Computed values

| formula | symmetry | case | functional | remark | result | lab value |
|---|---|---|---|---|---|---|
| ordered Sc0.5Al0.5N | #12 | - | r²SCAN | - | formation energy -1.70 eV per atom | - |
| Ca3PI3 | #221 | Va(I)×, 28-site supercell, all Δμ = 0 relative to the elemental phases | LDA | doubtful | E_form 4.06 eV | - |
| (100)-oriented ordered Ga0.2Al0.8As surface | #44 | 8.1 Å thin film | RPBE | - | electron affinity 3.84 eV | - |
| epsilon-FeSi | P213 | - | HSEsol | - | computed maximum bandgap in the neighbourhood of the Fermi energy 1.450 eV; computed E_gap (HOMO-LUMO) 1.450 eV | band gap = 0.06 eV (B20, approximate value) |
| half-Heusler ThPtSn | - | Zr(Th), 1 in every 8 substituted | HSEsol | - | computed maximum bandgap in the neighbourhood of the Fermi energy 1.080 eV; computed E_gap (HOMO-LUMO) 1.080 eV | - |
| ordered W0.5Mo0.5Se2 | #59 | - | HSE06+D3(BJ)-ATM | - | computed lowest direct bandgap 1.598 eV | W0.5Mo0.5Se2 (alloy, P63/mmc): smallest direct gap = 1.56 eV (optical absorption at room temperature) |
| RhGe (rhodium germanide) | #62 | Ge(Rh)×, supercell of 32 atoms, under germanium-rich conditions | PBEsol | - | E_form 0.65 eV | - |
| Mg-Cu-Sn compound MgCu4Sn | #216 | - | r²SCAN | - | unit cell dimension a 6.993 Å | a = 7.042 Å |
| ordered Ge1.5Si1.5N4 | #6 | - | PBEsol | - | unit cell dimension a 7.824 Å; b lattice parameter 2.995 Å; c lattice constant 7.830 Å; volumetric mass density 4.311 g/cm^3; ⟨d_NN⟩ 1.763 Å; conventional unit cell angle β 119.6 ° | - |
| MgSnAs2 | R3m | (11-20) surface, 6.5 Å film | PET-OMAD-S (machine-learned potential) | - | surface energy σ 0.55 J/m² | - |
| NiPdSi2 (nickel palladium silicide) | #31 | - | PBEsol | - | computed band gap E_g 0.00 eV | - |
| MgCuO3 | R-3 | neutral Mg vacancy, 40-atom cell, from the pure elements | SCAN | doubtful: it includes the strain energy of another functional's geometry | E_form 8.50 eV | - |
| ordered Hg0.4Zn0.6Te0.6Se0.4 | #8 | - | PBE0 | - | computed band gap E_g 0.85 eV | - |
| ordered In0.5Ga0.5AlO3 | #8 | Va(Al)× (6-fold site), 30-site supercell, all Δμ = 0 relative to the elemental phases | PBE | doubtful: it includes the strain energy of another functional's geometry | E_form 11.76 eV | - |
| Cd2HgZnSe4 | P1 | Al substituting for Hg, 1 in 4 | PBE | - | computed maximum bandgap in the neighbourhood of the Fermi energy 0.247 eV; computed E_gap (HOMO-LUMO) 0.000 eV | - |
| rock-salt ScSb | Fm-3m | (001) surface, 5.9 Å film | PBEsol | doubtful: it includes the strain energy of another functional's geometry | surface energy σ 0.68 J/m² | - |
| MgZnCdO3 (magnesium zinc cadmium oxide) | #8 | - | SevenNet-l3i5 (machine-learned potential) | - | formation energy -1.66 eV per atom | - |
| (10-10)-oriented InGa5P3As3 surface | #157 | 18.1 Å thin film | PBE | - | computed band gap E_g 0.93 eV | - |
| AgCd2AlTe4 | Amm2 | Fe substituting for Cd (site 2 of 2), 25% Fe | r²SCAN | - | unit cell dimension a 8.983 Å; b lattice parameter 8.901 Å; c lattice constant 12.88 Å; avg. dopant–NN distance (4 neighbors) 2.676 Å; ΔV_atom/V_atom -2.537 % | - |
| BaTiO3 | Amm2 | - | PBE | - | unit cell dimension a 3.982 Å; b lattice parameter 5.808 Å; c lattice constant 5.860 Å | a = 3.99, b = 5.669, c = 5.682 Å (diffraction, on the paper's own axes) |
| Al-Cu compound AlCu | #123 | - | PBE | - | average DOS within approximately ±0.4 eV of the Fermi level 0.323 states/eV per atom | - |
| ordered Hf0.25Zr0.25Ti0.5Si2 | #5 | - | r2SCAN+SOC | - | average DOS within approximately ±0.4 eV of the Fermi level 0.247 states/eV per atom | - |
| ordered EuSe0.75S0.25 | #221 | - | PBEsol | - | computed band gap E_g 0.00 eV | - |
| orthorhombic SiS2 | #72 | S(Si)×, supercell of 36 atoms, under sulfur-rich conditions | rev-vdW-DF2 | - | E_form 1.56 eV | - |